Within DFT-PBEsol, ZrNb3Al2C2 (space group P3m1) is found to have a lowest optical phonon at the zone centre (negative if imaginary) of 79.56 cm⁻¹.

A F_O center in Zr3NbO (space group R-3m) (1-in-7 replacement) was studied in DFT-r2SCAN, where its substitution energy equals 2.3 eV.

A Fe_Pd center (next to 4 Pd, 3 Zn and 4 Zr) in Zr2Pd4ZnAl (space group P-3m1) (1-in-16 replacement) was studied in AM05, where its density of states within about 0.4 eV of the Fermi level equals 0.595 states/eV per atom.

Si substituting for Al (site 1 of 2) in GaAl3As4 (space group I-42m) (1 in 15) was studied in PET-OMat-S+D3(BJ) (machine-learned potential), where its substitution energy equals 1.0 eV.

A Se_Te center in TaSiTe (space group P4/nmm) (1-in-8 replacement) was studied in r2SCAN+rVV10, where its lattice constant a equals 3.504 Å, its lattice constant c equals 10.09 Å, its mean distance from the doped site to its 4 nearest neighbours equals 2.719 Å and its change in volume per atom equals -1.257 %.

Mo substituting for Si in SiC2N4 (space group Pn-3m) (1 in 8) was studied in r2SCAN+D3(BJ)-ATM, where its net spin moment of the cell equals 2 μB and its largest spin moment on one atom equals 0.919 μB.

The (010) surface of Nb5TiC6 (space group C2/m) (14.1 Å film) was studied in BEEF-vdW, where its calculated band gap equals 0.0 eV.

Within DFT-PBEsol, Ti2Ni3CuAl2 (space group P3m1) is found to have a density of states within about 0.4 eV of the Fermi level of 0.605 states/eV per atom.

Ta2WVS8 (space group Pmm2) was studied in SOGGA, where its density of states within about 0.4 eV of the Fermi level equals 0.478 states/eV per atom and its largest spin moment on one atom equals 0.914 μB.

A neutral Al interstitial in GaAlNP (space group Pmn21) (32-atom cell, from the pure elements) was studied in DFT-r2SCAN (remark: doubtful: it includes the strain energy of another functional's geometry), where its formation energy equals 3.1 eV.

Within DFT-PBEsol, γ-tungsten trioxide is found to have a lattice constant a of 7.634 Å, a lattice constant b of 7.511 Å, a lattice constant c of 10.78 Å and a β of the conventional cell of 134.8 °. Experiment gives WO3 (P21/c) a = 7.297, b = 7.528, c = 7.68 Å (monoclinic, powder, P21/n setting, XRD Rietveld refinement, on the paper's own axes).

ScRh2Ni (space group P4/mmm) was studied in DFT-r2SCAN, where its lattice constant a equals 3.912 Å and its lattice constant c equals 3.665 Å.